DFT results

We ran PBE0@PBE on orthorhombic tridymite (SiO2) (C2221) and found that its calculated lowest direct bandgap is 8.124 eV. Measurements on SiO2 (P42/mnm) find an optical gap of 8.75 eV (single crystal, 290 K, optical absorption threshold).
We ran PBEsol+D3(BJ) on In₂GaAl₃N₆ (No. 156) and found that its calculated lowest direct bandgap is 1.058 eV.
We ran GFN1-xTB (tight binding) on hcp Cu (P63/mmc) (+2.25% biaxial strain in the (10-10) plane, other dimensions held) and found that its strain energy per atom is 7.188 meV atom⁻¹ and its average in-plane stress (σxx + σyy)/2 (tensile > 0) is 3.107 GPa.
We ran HSE06@PBE on La₂WO₆ (No. 121) ((001) in-plane biaxial strain of -2%) and found that its calculated lowest direct bandgap is 6.025 eV.
When Hf₃C₂ (No. 194) is calculated with DFT-r2SCAN, the cell parameter a is 3.267 angstrom, the cell length c is 16.31 angstrom, the ρ is 12.32 g/cc, the mean distance to the closest neighbouring atom is 2.236 angstrom, the shortest Hf nearest-neighbour distance is 2.210 angstrom and the maximum first-shell bond length around hafnium is 2.341 angstrom.
We ran PBEsol+D3(BJ) on ordered Cd₀.₂Mg₀.₈S₀.₈Te₀.₂ (No. 160) and found that its elastic tensor component C13 is 39.82 GPa, its elastic tensor component C33 is 75.06 GPa, its elastic tensor component C44 is 1.35 GPa and its ν (Hill average) is 0.448.
When ordered Al₀.₇₅In₀.₂₅N (No. 8) (uniaxial strain ∥ [010]: -1.5%) is calculated with DFT-PBEsol, the strain energy per atom is 2.251 meV atom⁻¹ and the applied uniaxial stress (σ > 0 for tension) is -4.059 GPa.
We ran rev-vdW-DF2 on tetragonal MoO₂ and found that its magnetic moment per atom is 0.63 μB per atom.
When ordered AlAs₀.₅Sb₀.₅ (No. 160) is calculated with DFT-PBE, the lowest zone-center optical phonon frequency (negative if imaginary) is 60.08 1/cm.
We ran DFT-PBEsol on ordered GeS₀.₅Te₀.₅ (No. 8) (uniaxial strain ∥ [010]: -4.5%) and found that its volume is 22.5 Å3/atom.
When ordered Zr₀.₅Ti₀.₅O₂ (No. 115) is calculated with DFT (LDA), the cell parameter a is 3.454 angstrom, the cell length c is 5.072 angstrom, the ρ is 5.572 g/cc and the mean distance to the closest neighbouring atom is 1.976 angstrom. Experiment gives Zr0.5Ti0.5O2 (orthorhombic, Pbcn) a density of 5.15 g/cm³ (theoretical density from unit cell).
We ran r2SCAN+rVV10 on a freestanding sheet of Mg₂SnBr₆ (biaxial in-plane strain ε = -1.6%) and found that its calculated bandgap is 3.05 eV.
When TiSiO₄ (No. 65) is calculated with GW (G0W0 from PBEsol), the calculated bandgap is 2.85 eV.
We ran PET-OMat-S (machine-learned potential) on LiVSe₂ (No. 166) and found that its volume is 18.6 Å3/atom.
When CeOSe (F-43m) is calculated with SevenNet-0 (machine-learned potential), the lowest zone-center optical phonon frequency (negative if imaginary) is -138.5 1/cm.
We ran DFT-PBE on ordered Zr₀.₂₅Ti₀.₇₅O₂ (No. 8) (uniaxial [100] strain of +3%, laterally clamped) and found that its calculated bandgap is 2.41 eV.